First-principles data

HfV2O6 (space group C2/m, no. 12); r2SCAN+U; largest site-resolved magnetic moment 0.73 μ_B; spontaneous magnetization 0.00 T; energy by which FM order is favored over the best competing order -0.7 meV per magnetic atom
Na4VO4 (space group P-1, no. 2); r²SCAN; largest site-resolved magnetic moment 0.68 μ_B; spontaneous magnetization 0.00 T; energy by which FM order is favored over the best competing order -2 meV per magnetic atom
antiperovskite Ti3InN; r²SCAN; largest site-resolved magnetic moment 0.38 μ_B; spontaneous magnetization 0.00 T; absolute value of the spin polarization at E_F 0.00 %; energy by which FM order is favored over the best competing order -14 meV per magnetic atom
YMnNi4 (space group F-43m, no. 216); r²SCAN; largest site-resolved magnetic moment 4.14 μ_B; spontaneous magnetization 0.80 T; absolute value of the spin polarization at E_F 73 %; energy by which FM order is favored over the best competing order 30 meV per magnetic atom
VNiAl (space group Cmcm, no. 63); r²SCAN; largest site-resolved magnetic moment 0.89 μ_B; spontaneous magnetization 0.00 T; absolute value of the spin polarization at E_F 0.00 %; energy by which FM order is favored over the best competing order -15 meV per magnetic atom
LiGdCl4 (space group I41/a, no. 88); r2SCAN+rVV10 (remark: the magnetic order is undecided); largest site-resolved magnetic moment 6.97 μ_B; spontaneous magnetization 0.60 T; energy by which FM order is favored over the best competing order 0.0 meV per magnetic atom
Rb2CrSe3 (space group C2/c, no. 15); r²SCAN (remark: the magnetic order is undecided); largest site-resolved magnetic moment 2.23 μ_B; spontaneous magnetization 0.12 T; energy by which FM order is favored over the best competing order 2 meV per magnetic atom
Na2NiVF7 (space group Imma, no. 74); r2SCAN+U; largest site-resolved magnetic moment 1.74 μ_B; spontaneous magnetization 0.00 T; energy by which FM order is favored over the best competing order -12 meV per magnetic atom
MnRhAs (space group P-62m); r²SCAN; largest site-resolved magnetic moment 3.94 μ_B; spontaneous magnetization 0.00 T; absolute value of the spin polarization at E_F 0.00 %; energy by which FM order is favored over the best competing order -15 meV per magnetic atom [experiment: ordered moment = 3.55 μB (hexagonal Fe2P-type, for Mn, 6 K, neutron diffraction)]
Er2V2O7 (space group Fd-3m); r²SCAN (remark: 4f moments left out); largest site-resolved magnetic moment 0.83 μ_B; spontaneous magnetization 0.19 T; absolute value of the spin polarization at E_F 100 %; energy by which FM order is favored over the best competing order 10 meV per magnetic atom
NbFeAl (space group Amm2, no. 38); r²SCAN; largest site-resolved magnetic moment 2.43 μ_B; spontaneous magnetization 0.26 T; absolute value of the spin polarization at E_F 25 %; energy by which FM order is favored over the best competing order -37 meV per magnetic atom
TiMnPt2 (space group P4/mmm); r²SCAN; largest site-resolved magnetic moment 4.08 μ_B; spontaneous magnetization 0.13 T; absolute value of the spin polarization at E_F 20 %; energy by which FM order is favored over the best competing order -131 meV per magnetic atom